First-principles data

formula & symmetry & case & experiment & functional & remark & result \\
\hline
LaAgPb2Al & I-4m2 & - & - & PBEsol+D3 & - & volume per atom 24.9 Å^3/atom \\
Zr-V-Cr compound Zr$_{2}$V$_{3}$Cr & R$\bar{3}$m, rhombohedral & - & - & PET-OMat-S (machine-learned potential) & - & volume per atom 16.2 Å^3/atom \\
hafnium zirconium boride (HfZrB) & P2/m, monoclinic & (001) plane strained biaxially by -0.8% & - & r²SCAN & - & longest Zr–neighbour distance in the first coordination sphere 3.273 Å; strain perpendicular to the (001) plane 0.445 % \\
lithium silver fluoride (Li$_{2}$AgF$_{3}$) & P$\bar{3}$m1, trigonal & P = 3 GPa & - & GGA-PBEsol & - & median energy of optical transitions 7.937 eV \\
manganese zinc sulfide (MnZnS$_{2}$) & P3m1, trigonal & spins antiparallel between neighbouring (0001) planes & - & GGA-PBEsol & - & volume per atom 20.1 Å^3/atom \\
ordered Ga$_{0.875}$Al$_{0.125}$S & P3m1, trigonal & - & - & HSE06+D3(BJ) & - & electron effective mass m* 0.65 mₑ \\
Ni3Ag5 & Cmmm & spins alternating (100) planes & - & MS-PBEl & - & DOS within ~0.4 eV of E$_{F}$ 0.590 states/eV per atom; maximum atom-resolved spin moment 0.734 Bohr magnetons \\
SnNi3S4 & P-43m & - & - & PET-OMat-S (machine-learned potential) & - & E$_{f}$ -0.04 eV/atom \\
vanadium tin selenide (V$_{2}$Sn$_{3}$Se$_{10}$) & C2/m, monoclinic & - & - & rVV10 & - & DOS within ~0.4 eV of E$_{F}$ 0.627 states/eV per atom; spin polarization near the Fermi level 40.61 %; maximum atom-resolved spin moment 1.043 Bohr magnetons \\
Ba$_{2}$Mg$_{2}$PBiO & Cm, monoclinic & - & - & r²SCAN & - & calculated density 5.268 g/cc; mean nearest-neighbor separation 2.502 Å; cell length a 12.49 Å; b-axis length 4.413 Å; cell parameter along the c axis 7.815 Å; conventional-cell β 122.0 deg \\
rock-salt CoO & Fm-3m & - & volume 9.71 Å³/atom (diffraction) & GGA-PBEsol & not the ground state & volume per atom 9.0 Å^3/atom \\
Ru-Ni compound Ru$_{3}$Ni & Imm2, orthorhombic & - & - & r2SCAN+rVV10 & - & E$_{f}$ 0.13 eV/atom \\
titanium molybdenum tantalum silicide (TiMo$_{2}$TaSi$_{4}$) & Pmm2, orthorhombic & (100) plane strained biaxially by -1.2% & - & r²SCAN & - & volume per atom 14.7 Å^3/atom \\
Ru-Co-Cu-Al compound Ru$_{4}$CoCu$_{3}$Al$_{8}$ & Amm2, orthorhombic & - & - & r²SCAN & - & volume per atom 12.9 Å^3/atom \\
potassium cadmium germanide (K$_{2}$CdGe) & Cmcm, orthorhombic & - & - & r²SCAN & - & Debye temperature Θ$_{D}$ from the average sound velocity 179.2 K \\
Cu-In-Sn compound Cu$_{8}$InSn$_{2}$ & C2/m, monoclinic & - & - & GGA-PBEsol & - & calculated E$_{g}$ 0.00 eV \\
In$_{2}$Ga$_{2}$P$_{3}$As & Pm, monoclinic & (001) plane strained biaxially by +1.5% & - & GFN1-xTB (tight binding) & - & E$_{strained}$ − E$_{unstrained}$ 4.107 meV per atom; mean in-plane stress (negative in compression) 1.760 GPa \\
Co-Ni-Pt compound CoNiPt$_{2}$ & Pmm2, orthorhombic & - & - & BEEF-vdW & doubtful: it includes the strain energy of another functional's geometry & E$_{f}$ -0.06 eV/atom \\
Sc-Ta-Pt-Ga compound ScTaPt$_{4}$Ga$_{2}$ & P$\bar{6}$m2, hexagonal & P = 6 GPa & - & r²SCAN & - & cell length a 4.209 Å; cell parameter along the c axis 8.425 Å; calculated density 14.72 g/cc; mean nearest-neighbor separation 2.595 Å; min. Pt–1NN distance 2.505 Å; longest Pt–neighbour distance in the first coordination sphere 2.897 Å \\
Mg2MoInO6 & R3 & +1% biaxial strain in the (0001) plane & - & r²SCAN & - & maximum atom-resolved spin moment 0.855 Bohr magnetons; E$_{strained}$ − E$_{unstrained}$ 2.072 meV per atom; mean in-plane stress (negative in compression) 3.237 GPa \\
A-type Y2O3 & P-3m1 & -1% uniaxial strain along [11-20] & - & GLLB-SC & - & electron effective mass m* 0.88 mₑ \\
Sr2Ca2Sb2Se & I4/mmm & - & - & SevenNet-0 (machine-learned potential) & - & volume per atom 35.0 Å^3/atom \\
PtRh3Al & Imm2 & - & - & SevenNet-l3i5 (machine-learned potential) & doubtful: it relaxed to a cell whose proportions differ from the given one's by over 8% & E$_{f}$ -0.37 eV/atom \\
β-manganese pyrovanadate & - & (001) plane strained biaxially by -2.4% & unstrained Mn2V2O7 (C2/m): volume 12.85 Å³/atom (diffraction) & GAM & - & volume per atom 13.2 Å^3/atom \\